Computed values

Compound	Symmetry	Method	Remark	Volume [Å³ per atom]	measured
VS	Pnma	PBEsol	-	13.0	volume = 14.11 Å³/atom (diffraction)
Nb4B2SnS	Amm2	r2SCAN	-	15.3	-
CaCoF4	I4_1/a	r²SCAN+rVV10	-	12.3	-
α-TeVO4	P21/c	HSE06	-	12.8	volume = 13.41 Å³/atom (diffraction)
BaCuGe3	Fmm2	MACE-MPA-0 (machine-learned potential)	-	22.0	-
Mg2Zn3S3Te2	R3m	HSE06	-	24.6	-
chalcopyrite ZnSnN2	-	r²SCAN+SOC	-	13.5	-
NiAlGe	F-43m	MACE-MPA-0 (machine-learned potential)	-	15.1	-
MoCo8	I4/mmm	MACE-MPA-0 (machine-learned potential)	-	11.2	-
Ca2MoAgO6	C2/m	PET-OMat-S (machine-learned potential)	-	13.6	-
Ca2ScTaO6	Fm-3m	LDA	-	12.3	-
PtAg3	Pm-3m	r2SCAN	-	16.6	-
Ta3NbSn2O12	P1	HSE06	-	13.0	-
Mn2FePdCo2	P4mm	PBEsol	-	12.1	-
Nb8Ir	I4/mmm	MACE-MPA-0 (machine-learned potential)	-	17.6	-
2H-SnS2	-	r²SCAN+D3(BJ)	-	23.0	-
KTlTe2	I4/mcm	PET-OMat-S (machine-learned potential)	-	37.1	-
NiSn	P6/mmm	PBEsol	-	16.8	NiSn (P63/mmc): volume = 18.18 Å³/atom (diffraction)
GaBN2	P-4m2	PBEsol+D3	-	8.5	-
Mn4FeRu3Ni4Ga4	P-43m	HSE06	doubtful	13.3	-
Zn2Hg3S2Te3	Cm	PBEsol	-	28.1	-
Li2TiO3	C2/c	PBEsol	-	8.5	-
ordered Sc0.75In0.25N	I4/mmm	PET-OMAD-S (machine-learned potential)	-	11.5	-
cubic CsCdCl3	Pm-3m	LAK	-	29.7	volume = 28.12 Å³/atom (diffraction)